* Se8 Ti1 Zr3 in Pmm2: DFT (LDA) (remark: doubtful: it includes the strain energy of another functional's geometry) ΔE_f -1.2 eV/atom
* Ge1 O4 Si1 in Cmmm: HSE06@PBE theoretical band gap E_g 4.6 eV
* InTe, Hg substituting for In in a sheet, 1 in 18: DFT-PBE (remark: doubtful) work function φ 4.9 eV
* HfMoC in P3m1, (11-20) surface, 7.8 Å film: DFT-PBEsol work function φ 3.5 eV
* Ge1 Se4 Tl2 Zn1(100) surface in I-42m, 11.9 Å film: DFT (LDA) (remark: doubtful: it includes the strain energy of another functional's geometry) surface energy 0.3 J/m^2
* Nb3 Ni1 Zn1(110) surface in I4mm, 7.0 Å film: DFT-PBE electronic density of states near the Fermi level (within about 0.2 eV) 1.034 states/eV per atom
* Ge1 Ni1 Pt1 Si1(010) surface in P21/m, 5.4 Å film: DFT-PBE electronic density of states near the Fermi level (within about 0.2 eV) 0.579 states/eV per atom
* LuTe in P63/mmc, I substituting for Te, 25% I: DFT-PBEsol electronic density of states near the Fermi level (within about 0.4 eV) 0.616 states/eV per atom
* Al3 As4 Ga1 in Amm2: DFT-r2SCAN a 4.014 angstrom, b lattice parameter 8.028 angstrom, c lattice constant 11.35 angstrom
* Bi3 Sb1 Se3 Te3 in Cm: PET-MAD-S 1.6+D3(BJ) (machine-learned potential) isotropic shear modulus μ (Hill approximation) 17.75 GPa, polycrystalline Young's modulus (Hill) 44.93 GPa, maximum zone-centre phonon frequency ω_max of the modelled cell 178.2 cm⁻¹, mixing energy relative to Sb4Se3Te3 and Bi4Se3Te3 in the C2/m structure -2.005 meV per atom, ν_H 0.266
* D022-TiGa3(100) surface in I4/mmm, 7.6 Å film: DFT-PBEsol electronic density of states near the Fermi level (within about 0.2 eV) 0.769 states/eV per atom
* As2 Fe1 Pd1 Se2 in P21: DFT-PBEsol bulk modulus 134 GPa
* L12 LaSn3 in Pm-3m: DFT-PBE isotropic shear modulus μ (Hill approximation) 27.17 GPa, polycrystalline Young's modulus (Hill) 69.85 GPa, elastic stiffness c11 79.26 GPa, elastic stiffness c12 41.64 GPa, elastic stiffness c44 34.77 GPa, ν_H 0.285 [experiment: Young's modulus = 64 GPa (nanoindentation), C11 = 70.5 GPa (295 K, inelastic neutron scattering), C12 = 42 GPa (295 K, inelastic neutron scattering), C44 = 33.5 GPa (295 K, inelastic neutron scattering)]
* Hf1 N6 Zr5(010) surface in C2/m, 14.5 Å film: DFT-PBE electronic density of states near the Fermi level (within about 0.2 eV) 0.363 states/eV per atom
* HfTi2N3 in Immm, (001) surface, 13.7 Å film: DFT-PBEsol mean nearest-neighbor separation 2.099 angstrom, film thickness (nucleus to nucleus) 12.16 angstrom, shortest interatomic distance 2.006 angstrom
* Ga4AsP3 in P-43m: SevenNet-l3i5 (machine-learned potential) ΔE_f -0.4 eV/atom
* W3Mo2 in C2/m, (100) surface, 19.5 Å film: DFT-PBE electronic density of states near the Fermi level (within about 0.2 eV) 0.655 states/eV per atom
* CdMgO2 in R-3m, (10-10) surface, 4.5 Å film: HSE03 electron affinity 4.6 eV
* WC-type NbN in P-6m2: AM05 (remark: doubtful: it includes the strain energy of another functional's geometry) ΔE_f -1.3 eV/atom [experiment: NbN (ε, hexagonal, P63/mmc): formation enthalpy = -234 kJ/mol, or -1.21 eV/atom]
* Al1 As12 Ga2 In9 in Cm: MACE-MPA-0 (machine-learned potential) ΔE_f -0.3 eV/atom
* C1 O1 W1 Zr1 in R3m: DFT-PBEsol electronic density of states near the Fermi level (within about 0.4 eV) 0.340 states/eV per atom
* Au3 Pd2(100) surface in C2/m, 12.1 Å film: DFT-PBEsol surface energy 1.6 J/m^2
* Al1 La1 O3 in I4/mcm: PBE+D3(BJ) theoretical E_g (direct) 3.675 eV [experiment: Al1 La1 O3 (R-3c): band gap = 5.6 eV (single crystal, optical measurement)]
* Cd1 Hg3 S2 Te2 in Cmm2: DFT-PBE volumetric mass density 6.800 g/cc, mean nearest-neighbor separation 2.676 angstrom, a 8.939 angstrom, b lattice parameter 8.940 angstrom, c lattice constant 6.316 angstrom, mean S–neighbor distance (4 nearest neighbors) 2.643 angstrom
* Al1 N1, nanosheet: DFT-r2SCAN electron affinity 2.1 eV
* Cd2ZnCl6 in C2/m: PET-OMAD-S+D3(BJ) (machine-learned potential) bulk modulus 26 GPa
* Ag3In in P-3m1, neutral Ag vacancy (next to 12 Ag), 36-atom cell, Ag-rich: DFT-r2SCAN formation enthalpy 1.0 eV
* Ge1 O8 Si1 Sn2 in Cmm2, neutral tin vacancy defect (Vac_Sn) (site 2 of 2), 24-atom cell: DFT-PBEsol M_tot per cell 3.966 μ_B, maximum local spin moment 0.526 μ_B
* Ge2 S1 Te1(010) surface in Cm, 4.0 Å film: revPBE (remark: doubtful: it includes the strain energy of another functional's geometry) surface energy 0.1 J/m^2
* PtTe in R-3m, Sb substituting for Te, 7.14% Sb: rev-vdW-DF2 electronic density of states near the Fermi level (within about 0.4 eV) 0.495 states/eV per atom
* Ge2 Ni1 Pt1 in P21/m: DFT-PBE a 5.522 angstrom, b lattice parameter 3.642 angstrom, c lattice constant 6.108 angstrom, volumetric mass density 10.79 g/cc, mean nearest-neighbor separation 2.421 angstrom, cell angle beta (conventional cell) 90.06 °
* θ-Al2O3 in C2/m: PBE+D4 (remark: doubtful: it includes the strain energy of another functional's geometry) ΔE_f -3.1 eV/atom [experiment: Al2O3 (α, R-3c): formation enthalpy = -3.4735 eV/atom]